Calculated properties

Q: What does DFT-r2SCAN give for Ba2Sr3Al5Ge [P-6m2]?
A: The wavelength (dip in reflectance) is 440 nm and the reflectance (dip in reflectance) is 45 %.

Q: What does DFT-HSE06 give for C6H10N8O8Zn3 [P21/c]?
A: The calculated least direct gap is 6.23 eV and the calculated band gap with spin-orbit coupling is 6.21 eV.

Q: What does r²SCAN shifted to the HSE06 gap give for LaCu2PuO2Te2 [No. 99]?
A: The refractive index at 589 nm (across c) is 2.95 and the refractive index at 589 nm (along c) is 3.01.

Task: estimate the DFT-r2SCAN result for La3Fe7Ga2 [No. 166].
Answer: net magnetic moment 0.0 μB/atom

Task: estimate the r²SCAN+rVV10 result for C15H11BrO3S [P-1].
Answer: hole mass (at 4° from c) 8.2 m_e and hole mass (at 6° from the normal to the bc plane) 37 m_e

Task: estimate the r²SCAN+U+rVV10 result for MgMn(OH)2Cl2 [No. 156].
Answer: hole mass (in the ab plane) 6.3 m_e

Q: What does DFT-r2SCAN give for O3-NaScO2 [No. 166]?
A: The electrons per atom (filled shells, Sc 3d) is 1.2, the band centre from the valence band top (filled shells, Sc 3d) is -2.03 eV, the electrons per atom (filled shells, O 2p) is 5.1 and the band centre from the valence band top (filled shells, O 2p) is -1.51 eV.

Q: What does DFT-r2SCAN give for La2PdSi3 [No. 69] (remark: metallic, and in good metals electrons carry most of the heat)?
A: The bulk over shear modulus is 1.62, the longitudinal sound speed is 5.45 km/s, the transverse sound speed is 3.17 km/s, the mean sound speed is 3.52 km/s, the Debye temperature is 374 K and the minimum lattice thermal conductivity is 0.83 W/(m K).

Task: estimate the DFT-r2SCAN result for smithite (AgAsS2) [C2/c].
Answer: nearest neighbours (As–S) 2.23 Å and nearest neighbours (Ag–S) 2.53 Å

Task: estimate the r²SCAN+U result for β-LiFePO4.
Answer: electron density of states mass 35 m_e, effective density of conduction states at 300 K 5.3e+21 per cm³, distance to the next conduction band of its spin 0.00 eV, hole mass 9.9 m_e, hole density of states mass 15 m_e and effective density of valence states at 300 K 1.5e+21 per cm³

Q: What does DFT-r2SCAN give for D-type Er2S3?
A: The nearest neighbours (Er–S) is 2.60 Å.

Task: estimate the DFT-r2SCAN result for La3Rh8In [R3m].
Answer: width of hyperbolic range 0.00 eV and mean interband ε2 from 800 to 2500 nm 52

Q: What does DFT-r2SCAN give for Sc4CoPt3 [No. 47]?
A: The nearest neighbours (Sc–Co) is 2.77 Å and the nearest neighbours (Sc–Pt) is 2.82 Å.

Task: estimate the r²SCAN+rVV10 result for KCa2BiCl8 [No. 10].
Answer: hole mass (at 19° from [101]) 1.3 m_e, hole mass (at 22° from [10−1]) 2.9 m_e and hole mass (along b) 5.7 m_e

Task: estimate the DFT-r2SCAN result for LaYAu4 [No. 123].
Answer: interband ε2 (3 eV) 10 and interband ε2 (5 eV) 7.9

Q: What does DFT-r2SCAN give for NiRhPtZn [I-4m2]?
A: The electrons per atom (filled shells, Zn 3d) is 10 and the band centre from the Fermi level (filled shells, Zn 3d) is -7.13 eV.

Q: What does DFT-HSE06 give for K3ErOs2O9 [No. 164] (remark: 4f moments left out)?
A: The sizes of the largest moments within atomic spheres (Os) is 0.65 μB.

Q: What does r²SCAN+rVV10 give for LiAcSnSe3 [No. 11]?
A: The electrons per atom (filled shells, Se 4p) is 4.7 and the band centre from the valence band top (filled shells, Se 4p) is -2.32 eV.

Q: What does DFT-r2SCAN give for ScHfPSe [No. 160]?
A: The unscreened plasma energy of free electrons is 1.91 eV, the least unscreened plasma energy over polarisations is 1.28 eV, the lowest plasmon is 19.24 eV, the sunlight absorbed by an opaque piece is 51 %, the daylight through a 10 nm film is 44 % and the width of hyperbolic range is 0.00 eV.

Q: What does DFT-r2SCAN give for Ca2Ag6P5 [I4/mmm]?
A: The unscreened plasma energy of free electrons is 3.10 eV, the least unscreened plasma energy over polarisations is 2.67 eV, the lowest plasmon is 13.68 eV, the sunlight absorbed by an opaque piece is 60 %, the daylight through a 10 nm film is 43 % and the width of hyperbolic range is 0.00 eV.

Q: What does DFT-r2SCAN give for LaScNi2Si4 [No. 38]?
A: The field gradient Vzz (La) is 6.61 ×10²¹ V/m², the field gradient's asymmetry (La) is 0.42, the quadrupole coupling size (La) is 32.9 MHz, the highest NQR line (La) is 6.93 MHz, the field gradient Vzz (Sc) is 0.76 ×10²¹ V/m² and the field gradient's asymmetry (Sc) is 0.67.

Task: estimate the DFT-r2SCAN result for Pd7SnAs2Te2 [No. 139].
Answer: reflectance (450 nm) 62 %, reflectance (550 nm) 69 %, reflectance (633 nm) 69 % and reflectance (650 nm) 69 %

Task: estimate the DFT-r2SCAN result for omega-phase Nb.
Answer: plasma frequency 6.45 eV, rms Fermi velocity 5.68 ×10⁵ m/s, resistivity times mean free path 7.20 ×10⁻¹⁶ Ω m², lowest plasma frequency 5.44 eV, highest plasma frequency 8.09 eV and resistivity times mean free path along best axis 5.09 ×10⁻¹⁶ Ω m²
Experimentally, Nb (Im-3m) has a plasma energy of 7.91 eV (from infrared Drude fit, optical) and a product of resistivity and mean free path of 3.7 10⁻¹⁶ Ω m² (the empirical constant of Goodman and Kuhn).

Q: What does DFT-r2SCAN give for TaNbWMo3 [No. 11]?
A: The nearest neighbours (Mo–Mo) is 2.70 Å, the nearest neighbours (W–W) is 2.72 Å, the nearest neighbours (Nb–Mo) is 2.77 Å and the nearest neighbours (Ta–Mo) is 2.77 Å.

Q: What does DFT-r2SCAN give for paraelectric PbBi2Nb2O9?
A: The gap slope with pressure is 3.9 meV/GPa, the calculated gap slope with log volume is -0.49 eV and the hydrostatic bulk modulus is 125 GPa.

Task: estimate the DFT-r2SCAN result for Bi2ScO6 [No. 150].
Answer: states at the Fermi level 0.22 per eV per atom

Q: What does DFT-r2SCAN give for La12In3Bi [No. 123]?
A: The electrons per atom (filled shells, In 5p) is 2.2, the band centre from the Fermi level (filled shells, In 5p) is -1.17 eV, the electrons per atom (filled shells, Bi 6s) is 1.6, the band centre from the Fermi level (filled shells, Bi 6s) is -11.06 eV, the electrons per atom (filled shells, Bi 6p) is 3.5 and the band centre from the Fermi level (filled shells, Bi 6p) is -2.79 eV.

Q: What does r²SCAN shifted to the HSE06 gap give for FrAgF6 [R-3m]?
A: The refractive index at long wavelengths is 1.80, the electronic permittivity is 3.25, the refractive index at 589 nm is 1.88, the birefringence at long wavelengths is 0.042, the birefringence at 589 nm is 0.056 and the Abbe number is 13.

Task: estimate the r²SCAN+rVV10 result for LiTlYBr5 [No. 15].
Answer: field gradient Vzz (Y) 2.60 ×10²¹ V/m² and field gradient's asymmetry (Y) 0.73

Task: estimate the r²SCAN+rVV10 result for Rb2Cd2PdBr8 [No. 12].
Answer: nearest neighbours (Pd–Br) 2.45 Å, nearest neighbours (Cd–Br) 2.57 Å and nearest neighbours (Rb–Br) 3.36 Å

Q: What does DFT-r2SCAN give for Pd6AlSn2 [P-62m] (remark: metallic, and in good metals electrons carry most of the heat)?
A: The bulk over shear modulus is 4.10, the longitudinal sound speed is 4.30 km/s, the transverse sound speed is 1.85 km/s, the mean sound speed is 2.09 km/s, the Debye temperature is 245 K and the minimum lattice thermal conductivity is 0.69 W/(m K).

Q: What does DFT-HSE06 give for Y2MgIrO6 [No. 146]?
A: The calculated least direct gap is 1.54 eV.